Benchmark for hexagonal GdInO3

Lattice constant c: calculated: PBE+U 12.45 Å; PBEsol 12.29 Å | expt.: 12.334 Å (hexagonal)
Lattice constant a: calculated: PBEsol 6.335 Å; PBE+U 6.431 Å | expt.: 6.33 Å (273 K, diffraction); 6.33 Å (hexagonal)
Curie-Weiss temperature: calculated: r2SCAN -17 K | expt.: -7.41 K (from a Curie–Weiss fit, on a powder)
Volume: calculated: r2SCAN 14.4 Å³/atom; PBE+U 14.87 Å³/atom; HSE06 14.38 Å³/atom; r2SCANh 14.32 Å³/atom; r2SCAN+rVV10 14.28 Å³/atom | expt.: 14.27 Å³/atom (273 K, diffraction)
Highest zone-center phonon (calculated without LO-TO splitting): calculated: r2SCAN 634 cm⁻¹; PBEsol 615 cm⁻¹ | expt.: 607 cm⁻¹ (powder, Raman scattering)